Computed values

With r2SCAN+rVV10, we obtain for Mg(BC4N4)2·2H2O (I-42d) a volume of 14 Å3/atom.

Calculations on Ag2ZnZr2F14 (C2/m) with r²SCAN (remark: Its Ag is formally divalent, but has no moment here. Opposed spins weren't tried, and may lie lower and have a far wider gap, so this state and its values may be false) yield a volume of 14 Å3/atom.

Calculations on EuTa2O6 (P4/mmm) with r²SCAN yield a volume of 14 Å3/atom. Measurements on EuTa2O6 (Pmmm) find a volume of 13.02 Å³/atom (diffraction).

Calculations on LaMoN3 (Pm) with r²SCAN yield a volume of 13 Å3/atom.

With r2SCAN+rVV10, we obtain for AgGaI3Br (P1) a volume of 37 Å3/atom.

Calculations on AgBiF4 (I4_1md) with r²SCAN yield a volume of 18 Å3/atom.

Calculations on Y3Pd2Zn (P-3m1) with r²SCAN yield a volume of 22 Å3/atom.

Calculations on Ni14RuCu (Amm2) with r²SCAN yield a volume of 11 Å3/atom.

Calculations on Rb2KCl3 (Immm) with r2SCAN+rVV10 yield a volume of 34 Å3/atom.

With r2SCAN+rVV10, we obtain for BaAg2IrBr8 (P-1) a volume of 28 Å3/atom.

With r2SCAN+rVV10, we obtain for TbErGeBr2 (P3m1) a volume of 28 Å3/atom.

Calculations on Na2BaCuF8 (P-1) with r²SCAN yield a volume of 13 Å3/atom.

Calculations on AcRh2Si (Cmcm) with r²SCAN yield a volume of 20 Å3/atom.

With r²SCAN, we obtain for ScPd14Au (P4/mmm) a volume of 15 Å3/atom.

With r²SCAN, we obtain for BaMgPdGe2 (I-4m2) a volume of 22 Å3/atom.

With r²SCAN, we obtain for In4GaSn4 (P2/m) a volume of 26 Å3/atom.

With r²SCAN, we obtain for Nb3Mo4 (I4/mmm) a volume of 17 Å3/atom.

Calculations on Ta2Nb2Tc (I4/mmm) with r²SCAN yield a volume of 17 Å3/atom.

With r2SCAN+U+rVV10, we obtain for Mn5SnCl12 (C2/m) a volume of 24 Å3/atom.

With r²SCAN, we obtain for AcCrO4Br (C2/m) a volume of 20 Å3/atom.

Calculations on ZnVSF5 (P-1) with r2SCAN+U yield a volume of 20 Å3/atom.

With r2SCAN+U+rVV10, we obtain for Fe2PuCl8 (C2/m) a volume of 27 Å3/atom.

Calculations on LiTlCdTe2 (C2/m) with r2SCAN+rVV10 yield a volume of 31 Å3/atom.

With r²SCAN, we obtain for Sr6ZnTc2O12 (C2/m) a volume of 14 Å3/atom.

With r²SCAN, we obtain for MnPd12Sn3 (P4/mmm) a volume of 16 Å3/atom.

Calculations on Ba2Rh3PdSn4 (P-4m2) with r²SCAN yield a volume of 24 Å3/atom.

With r2SCAN+rVV10, we obtain for CsCmPo2 (R-3m) a volume of 43 Å3/atom.

Calculations on K3LuAs2 (Ibam) with r2SCAN+rVV10 yield a volume of 35 Å3/atom.

Calculations on Ru5Si3 (P63/mcm) with r²SCAN yield a volume of 13 Å3/atom.

Calculations on NaAm(CO3)2 (Pmc21) with r²SCAN yield a volume of 12 Å3/atom.

With r2SCAN+U+rVV10, we obtain for TlMnSnBr6 (P312) a volume of 34 Å3/atom.

Calculations on Pa2S5 (C2/c) with r²SCAN yield a volume of 22 Å3/atom.